Computed values

Formula & Symmetry & Case & Theory & Largest local magnetic moment (spin contribution) [μ_B] & experimental value \\
\hline
MnO2 & #102 & - & HSE06 hybrid DFT & 2.536 & MnO2 (P42/mnm): ordered moment = 2.34 μB (for Mn) \\
Cd2MnS2Se & #156 & using the Cd2ZnS2Se cell parameters & DFT-LDA & 4.575 & - \\
GdNiIrGe2 & #129 & - & PBE+U & 6.910 & - \\
Sr2NbRuO6 & I4/m & - & r2SCAN meta-GGA & 0.819 & - \\
Mn2TeSe2O8 & C2/c & - & PBE+U & 4.620 & - \\
CaCr3Ti4O12 & #204 & - & r2SCAN meta-GGA & 3.680 & - \\
Co16GeP5 & #2 & - & DFT (PBE) & 1.170 & - \\
Mn2SeTe & #10 & uniaxial strain ε = +1.5% along [001] & DFT (PBEsol) & 4.256 & - \\